Computed values

AgAu4HgSc2Si4 (Imm2) by PBEsol -> cell volume per atom 17.4 Å3/atom
KLaO6Sn2 (C2/m) by r2SCAN -> formation energy per atom -2.20 eV atom⁻¹
ζ′-Au5Sn, at a pressure of 5 GPa by rev-vdW-DF2 -> cell volume per atom 17.8 Å3/atom; vs measured: Au5Sn (R32) at ambient pressure: volume 17.88 Å³/atom (diffraction)
La4AlPt3Ge4 (C2) by r2SCAN -> formation energy per atom -1.10 eV atom⁻¹
Sc2CuIn (P4/mmm) by SG4 -> Debye temperature derived from elastic moduli 338.0 K
CaSe4SiTl2 (I-42m) by PET-OMat-S (machine-learned potential) -> c11 35.78 GPa, c12 10.78 GPa, c13 14.85 GPa, c33 58.90 GPa, c44 -0.31 GPa
Sc4AsSbBi2 (P2/m) by r2SCAN+SOC -> average DOS within approximately ±0.2 eV of the Fermi level 0.184 states/eV per atom
Cu3Mg2PtZn6 (Imm2) by SevenNet-l3i5 (machine-learned potential) -> cell volume per atom 15.7 Å3/atom
Cu3Mg (I4/mmm) by HSE06 -> cell volume per atom 13.5 Å3/atom
RbCdSbBr2Cl4 (C2) by PBEsol -> cell volume per atom 33.8 Å3/atom
Ag2CdSiSe3Te (Cm) by optB88-vdW (remark: doubtful: it includes the strain energy of another functional's geometry) -> formation energy per atom -0.26 eV atom⁻¹
AlV2 (Cmcm) by r2SCAN-L -> cell volume per atom 13.8 Å3/atom
BI3 (P63/m), at 4 GPa by r2SCAN+D3(BJ) -> cell volume per atom 30.4 Å3/atom; vs measured: BI3 (P63/m) at ambient pressure: volume 38.48 Å³/atom (diffraction)
Mg2AuGaSe4 (I-42m) by PBEsol -> formation energy per atom -0.74 eV atom⁻¹
BeOsSi (I4mm) by N12 -> c13 119.8 GPa, c33 579.2 GPa, c44 228.4 GPa, Poisson's ratio from the Hill-averaged bulk and shear moduli 0.189, longitudinal sound speed in the polycrystalline material 6.884 km s⁻¹, transverse sound velocity vt of the polycrystalline aggregate 4.261 km s⁻¹
BaCdOSe (P63mc), under biaxial strain of +0.75% in the (0001) plane by rMS-RPBEl -> strain energy per atom 0.741 meV/atom, avg. in-plane stress (+ = tension) 0.671 GPa
Au2HfTi (P4mm) by r2SCAN -> average DOS within approximately ±0.2 eV of the Fermi level 0.490 states/eV per atom, Fermi-surface average of vF 4.600 10⁵ m/s
Ti3ReNi2 (P4/mmm), -1.5% uniaxial strain along [100] by MACE-MPA-0 (machine-learned potential) -> lowest optical-branch frequency at the BZ center (negative for an imaginary mode) 74.93 cm⁻¹
TiW2 (Fd-3m) by AM05 -> formation energy per atom 0.05 eV atom⁻¹
AlGaIn2P4 (Pm) by LDA (remark: without LO-TO splitting) -> highest-frequency Γ mode without LO–TO splitting 425 cm⁻¹
CCrTa (P3m1), under biaxial strain of +1.5% in the (11-20) plane by HSE06 (remark: without LO-TO splitting) -> highest-frequency Γ mode without LO–TO splitting 674 cm⁻¹
CrRh2Sn (I4/mmm), uniaxially strained by -1% along [110] by HSE03 -> cell volume per atom 15.1 Å3/atom
F7KLa2 (Cmmm) by r2SCAN -> CBM effective mass 0.73 m0
As3SSc4 (Cmmm), under biaxial strain of +1% in the (001) plane by PET-MAD-S 1.6 (machine-learned potential) -> strain energy per atom 2.224 meV/atom, avg. in-plane stress (+ = tension) 1.729 GPa